DFT results

formula  space group  system  theory  remark  result  experimental value
monoclinic ordered Al0.25In0.75N  Cm  -2.25% isotropic strain within the (010) plane  LDA  doubtful  orientationally averaged effective hole mass (harmonic average) 0.431 m₀  -
cubic GaLi  Fd-3m  -  r2SCAN  -  density of states within about 0.2 eV of the Fermi energy 0.133 states/eV per atom; shear modulus (VRH average) 36.34 GPa; VRH-averaged elastic modulus E 87.59 GPa; elastic constant C11 77.40 GPa; elastic constant C12 35.56 GPa; elastic constant C44 52.59 GPa  -
orthorhombic Ta3HfSe5O3  Pmm2  -  r2SCAN  doubtful: it includes the strain energy of another functional's geometry  heat of formation -1.6 eV per atom  -
orthorhombic FeSb2S4  Pnma  at 9 GPa  r2SCAN  doubtful  volume per atom 18 Å^3/atom  FeSb2S4 (Pnma) at ambient pressure: volume 21.65 Å³/atom (diffraction)
rhombohedral OsVNa2O6  R-3  -  PBEsol  -  volume per atom 11 Å^3/atom  -
trigonal ordered TlGaS0.5Se1.5  P3m1  at 1 GPa  PBE+D3(BJ)  -  volume change -3.095 %  -
trigonal In2CdAg2S5  P3m1  -  PBE+D3(BJ)  -  volume per atom 25 Å^3/atom  -
cubic AlNaCs2Cl6  Fm-3m  -1% isotropic strain within the (001) plane  PBEsol  -  energy difference ΔE with respect to the unstrained lattice 0.863 meV atom⁻¹; mean biaxial stress (tension positive) -0.522 GPa  -
trigonal Al2NP  P3m1  +2% (0001) biaxial strain, out-of-plane dimension fixed  B3LYP  -  computed lowest direct bandgap 1.002 eV  -
MnP-type tungsten phosphide  Pnma  +2.25% (001) biaxial strain, out-of-plane dimension fixed  PBE  -  density of states within about 0.2 eV of the Fermi energy 0.469 states/eV per atom; energy difference ΔE with respect to the unstrained lattice 18.98 meV atom⁻¹; mean biaxial stress (tension positive) 8.820 GPa  -
trigonal PbSnCaCl6  P312  -1.2% isotropic strain within the (0001) plane  PBEsol  -  volume per atom 29 Å^3/atom  -
Zr6FeTe2  P-62m  +1.5% uniaxial strain along [1-100]  PET-OMat-S (machine-learned potential)  -  energy difference ΔE with respect to the unstrained lattice 1.686 meV atom⁻¹; tension-positive uniaxial stress 1.741 GPa  -
rhombohedral ordered InP0.5As0.5  R-3m  -  PET-OMat-S (machine-learned potential)  -  heat of formation 0.0 eV per atom  -
SnReS4  P2/m  -  r2SCAN+rVV10  -  volume per atom 20 Å^3/atom  -
LiH  Fm-3m  +1.5% uniaxial strain along [110]  MACE-MPA-0 (machine-learned potential)  -  softest optical mode frequency at q = 0 (negative if unstable) 637.5 cm-1  -
tetragonal TaWC2  P4/mmm  -  LDA  -  density of states within about 0.2 eV of the Fermi energy 0.388 states/eV per atom; mean carrier speed at the Fermi energy 8.474 10⁵ m/s  -
hexagonal TaMoN2  P-6m2  -  PBE  -  softest optical mode frequency at q = 0 (negative if unstable) 100.3 cm-1  -
SnGeSe4  P2/m  +2% uniaxial strain along [001]  LDA (VWN)  doubtful  density of states within about 0.2 eV of the Fermi energy 0.205 states/eV per atom  -
BaAl4  I4/mmm  +4.5% biaxial strain in the (001) plane  r2SCAN  -  lattice parameter along the a axis 4.773 angstrom; unit cell dimension c 10.97 angstrom; ρ_calc 3.261 g cm⁻³; average nearest-neighbor distance 2.906 angstrom; shortest Ba nearest-neighbour distance 3.631 angstrom; maximum distance from Ba to its first-shell neighbors 3.635 angstrom  unstrained BaAl4 (I4/mmm): density 3.54 g/cm³ (X-ray density); unstrained BaAl4 (body-centred tetragonal, I4/mmm): a = 4.54, c = 11.16 Å
rhombohedral ordered InP0.25As0.75  R3m  -  PET-OMAD-S (machine-learned potential)  -  softest optical mode frequency at q = 0 (negative if unstable) 35.47 cm-1  -
tetragonal ZrTi2SrO6  P4/mmm  at 8 GPa  PBE  -  volume change -4.063 %  -
SrGeCO  P3m1  on the lattice of SrSnCO  PBEsol  doubtful  density of states within about 0.2 eV of the Fermi energy 0.056 states/eV per atom  -
orthorhombic ordered Ge0.4Si0.6  Imm2  -0.5% [001] uniaxial strain  Tersoff (force field)  -  volume per atom 21 Å^3/atom  -
monoclinic Bi2Cd3S2Cl8  C2/m  -  r2SCAN+D3(BJ)  -  ρ_calc 4.697 g cm⁻³; average nearest-neighbor distance 2.601 angstrom; lattice parameter along the a axis 12.94 angstrom; b 7.573 angstrom; unit cell dimension c 9.079 angstrom; β angle of the conventional unit cell 118.8 °  -